Computed values

In6Se7 [P2_1/m] was studied in HSE06 hybrid DFT (remark: doubtful: the step to a band edge, which was taken from another method's bands, may not hold here), where its computed bandgap energy equals 0.55 eV. Measurements on it find a band gap of 0.73 eV (300 K, microtransmittance).
Within DFT (PBE), ordered Si0.25Ge0.75 [P-4m2] is found to have a computed bandgap energy of 0.36 eV.
MnFePd6 [P4/mmm] (-1.5% biaxial strain in the (001) plane) was studied in RPBE, where its computed bandgap energy equals 0.00 eV.
YSc2N3 [Immm] was studied in AM05, where its computed bandgap energy equals 0.00 eV.
Within DFT (PBE), ordered Sc0.5In0.5N [R-3m] (+2% equibiaxial strain in (0001)) is found to have a computed bandgap energy of 1.72 eV.
Within r2SCANh, ordered InTe0.5Se0.5 [Cm] is found to have a computed bandgap energy of 1.13 eV.
Within HSEsol, Y3InP4 [Pm-3m] is found to have a computed bandgap energy of 0.00 eV.
Within PBE0@PBE, cubic BaSnO3 [Pm-3m] (-1.5% [001] uniaxial strain) is found to have a computed bandgap energy of 2.82 eV. When unstrained BaSnO3 (perovskite, Pm-3m) is measured, the band gap is 3.1 eV.
Within GW (G0W0@PBE), ordered W0.5Mo0.5SeTe [P3m1] (+6.75% shear deformation between [11-20] and [0001]) is found to have a computed bandgap energy of 0.91 eV.
MgCdSn2O6 [R3] (+4.5% uniaxial strain along [0001]) was studied in HSE06@PBE, where its computed bandgap energy equals 3.31 eV.
Cd4As2Se [P-6m2] was studied in optB88-vdW, where its computed bandgap energy equals 0.00 eV.
HfO2 [P4_2/nmc] was studied in PBE0@PBE, where its computed bandgap energy equals 7.23 eV. As measured, HfO2 (phase not stated) has a band gap of 6.0 eV.
LaYO3 [P3m1] (under biaxial strain of -3.6% in the (0001) plane, other dimensions fixed) was studied in HSE06@PBE, where its computed bandgap energy equals 6.00 eV.
rocksalt NaCl (+1% [001] uniaxial strain) was studied in HSE06@PBE, where its computed bandgap energy equals 6.46 eV. In experiments on unstrained NaCl (Fm-3m), the band gap is 8.97 eV.
NbWS4 [Cm] (+2.4% equibiaxial strain in (100)) was studied in DFT-LDA, where its computed bandgap energy equals 0.00 eV.
Within PBE0@PBE, CuPt-ordered Ga2PAs [R3m] (+1% uniaxial strain along [11-20]) is found to have a computed bandgap energy of 2.04 eV. In the lab, unstrained Ga2PAs (alloy, F-43m) shows a band gap of 2.0 eV (300 K).